First-principles data

Task: estimate the r2SCAN+rVV10 result for the removal of one surface atom as AlCl(g) on initially bare Al(110), after adsorbing 13.3 Cl per nm² (0.90 nm² cell) (remark: not checked against measurements; a rebuilt layer, which a real surface needn't reach; an upper bound).
Answer: removal energy of the most easily removed site found, with surface species providing any ligands 2.74 eV

Task: estimate the r²SCAN result for an O vacancy near the interface of amorphous Al2O3 on amorphous InGa3Zn2O8 (0.4 Å into the amorphous Al2O3 from interface 2, at a site bonded to 2 Al + 1 Ga + 1 In) (remark: one site in one model; one charge is only metastable; a nearby site is lower; a lower state of another sort isn't counted; the same calculation in HSE06 missed its lab check).
Answer: defect level (+1/0) above E_V of a-InGa3Zn2O8 1.89 eV

Task: estimate the B2GP-PLYP-D3(BJ)//ωB97X-D3(BJ) result for the gas-phase dissociative ionization e⁻ + AsCl2(NHMe) → AsCl(NHMe) + Cl⁺ + 2 e⁻ (remark: not checked against measurements).
Answer: thermodynamic energy threshold E_thr at 0 K 16.17 eV

Q: What does r2SCAN on r2SCAN+rVV10 geometries give for a surface O atom (bonded to Si; accepting an H bond from N, accepting an H bond from O; 0.2 Å below the adsorbate-free surface's top heavy atom) beside reacted NMe3 (turned into C3H10N (with H from the slab, with no bond to the surface)) on amorphous SiO2 bearing 4.1 OH groups per square nanometer (adsorbed at an areal density of 0.69/nm²) (remark: one small patch, and a learned potential made the glass; the surface is metastable, as it has a lower form; other products may be lower)?
A: The O Bader charge (ground state) is -1.50 e and the Bader charge of O with the core hole (hole charge included) is -0.83 e.

Task: estimate the PBE0-D3(BJ)/SMD//B3LYP-D4 with no outer waters result for the reaction of [Ni(H2O)6]²⁺ with CH2N5⁻ in water to give [Ni(CH2N5)(H2O)5]⁺ and H2O (ligand, in any protonation state: 5-aminotetrazolate) (remark: the same calculation in ωB97M-V/SMD missed its lab check; the method's mean absolute error on like measurements is 8.8 log units).
Answer: log₁₀ K_bind (25 °C) 7.5

Q: What does a collision-limit estimate on ωB97M(2)//PBE0-D3(BJ) with Lindemann falloff give for the gas-phase reaction MoO2Br → MoO2 + Br (remark: not checked against measurements)?
A: The log10 of an upper bound on the rate constant in s⁻¹ at 300 °C, in 100 Pa of N2 is -22.4.

Task: estimate the r²SCAN result for nitrogen vacancy near the Si4O5N2/Si(001) interface (at a depth of 1.7 Å in amorphous Si4O5N2 from interface 1, 3-fold coordinated by Si) (remark: one site in one model; shallow levels aren't counted).
Answer: equilibrium trap charge state with E_F at E_v of Si 1 e and most stable charge state for a Fermi level at the Si conduction-band edge -1 e

Q: What does PBEsol in Quantum ESPRESSO on r2SCAN+rVV10 geometries give for (0001)-oriented wurtzite Al0.67Sc0.33N between short-circuited hafnium-terminated HfN(111) electrodes (single-domain film of 8 cation layers, zigzag-chain ordering of the minority cation, abrupt interfaces, rocksalt HfN coherently strained to the film) (remark: the same calculation in HSE06 missed its lab check; a band edge is near the Fermi level in r2SCAN+rVV10, so carriers may spill into the film)?
A: The E_C − E_F at the interface that the polarisation points away from is 0.51 eV, the electron barrier height for polarization directed toward the interface is 0.11 eV, the Schottky barrier for holes Φ_Bp (P away from the contact) is 2.20 eV and the E_F − E_V at the interface that the polarisation points towards is 2.59 eV.

Q: What does r²SCAN give for BaAlGe in P-6m2 (remark: the lattice has imaginary phonons at 295 K in one or more functionals)?
A: The lattice parameter a is 4.352 Å and the unit cell dimension c is 5.208 Å.
Measurements on BaAlGe (P-6m2) find a = 4.351, c = 5.14 Å (experimental lattice constant quoted from Evans et al.).

Q: What does ωB97M-V without VV10//ωB97X-D3(BJ) give for gaseous TeOF (name: fluorooxotellurium)?
A: The permanent dipole moment is 3.70 D.

Q: What does HSE06 on r2SCAN geometries give for an In atom (bonded to 6 O at 2.08 to 2.34 Å) in In-Ga-Zn oxide (amorphous, 2:1:1 metal atomic ratio) (defect-free quenched configuration #2) (remark: such values missed their lab check, which had only other elements; a learned potential made the glass)?
A: The C_Q (e²qQ/h) of ¹¹⁵In is -175 MHz.

Q: What does ωB97M-V//ωB97X-D3(BJ) give for the gas-phase dissociative electron attachment e⁻ + AlMe2(CH2Ph) → AlMe(CH2Ph)⁻ + CH3 (remark: not checked against measurements)?
A: The thermodynamic energy threshold E_thr at 0 K is 2.39 eV.

Task: estimate the HSE06 (partly with r2SCAN force constants) + T-matrix and Boltzmann transport result for H_O in α-aluminum(III) oxide (q = +1, n_def = 1 × 10²⁰ cm⁻³, no scattering by free carriers) (remark: the same calculation in r2SCAN missed its lab check on dopants that give free carriers).
Answer: mean phonon-defect scattering rate τ⁻¹ at 2 THz from the mass perturbation V_M alone 0.021 ns⁻¹, mean phonon-defect scattering rate τ⁻¹ at 3 THz from the mass perturbation V_M alone 0.098 ns⁻¹, mean phonon-defect scattering rate τ⁻¹ at 4 THz from the mass perturbation V_M alone 0.29 ns⁻¹, mean phonon-defect scattering rate τ⁻¹ at 6 THz from the mass perturbation V_M alone 1.2 ns⁻¹, mean phonon-defect scattering rate τ⁻¹ at 8 THz from the mass perturbation V_M alone 2.4 ns⁻¹ and mean phonon-defect scattering rate τ⁻¹ at 12 THz from the mass perturbation V_M alone 12 ns⁻¹

Q: What does harmonic transition-state theory on optB88-vdW//rev-vdW-DF2 give for the conversion of SiCl* + H* to HCl* + Si* over PtSi(011) with Si termination (b the shortest axis, c the longest) (remark: the same calculation in rev-vdW-DF2 missed its lab check on barriers)?
A: The log10 k_fwd (s⁻¹ per site, unit coverages) at 200 °C is -6.1, the log10 k_fwd (s⁻¹ per site, unit coverages) at 300 °C is -2.7, the log10 k_fwd (s⁻¹ per site, unit coverages) at 400 °C is -0.3 and the common logarithm of the rate constant of the back reaction in s⁻¹ per site, at 300 °C and unit coverages is 10.6.

Q: What does rev-vdW-DF2 give for Ni_2 cluster supported on a MoS2 monolayer (most stable configuration found, no reaction with the surface) (remark: the same calculation in r2SCAN+rVV10 missed its lab check; the program warned about an electronic state)?
A: The cohesive energy per atom of the adsorbed cluster, including its bonding to the surface, vs. free atoms (positive = bound) is 3.46 eV.

Q: What does r2SCAN+rVV10 give for the reaction Si-Si + NH3 → Si-NH2 + H-Si of one molecule with one Si-Si bond in amorphous SiC:H with a hydrogen content of 42 at.% (simulation cell Si40C44H60) (at one 2.39 Å bond picked for a low transition state, with the attacked Si bonded to 2 C and 2 Si, and the leaving Si to 1 H, 2 C and 1 Si at angles of 98°, 116° and 116° to the bond) (remark: not checked against measurements; the glass is a bond-switching model)?
A: The energy of the pre-reaction complex relative to the gas-phase molecule and the bare glass is -0.03 eV.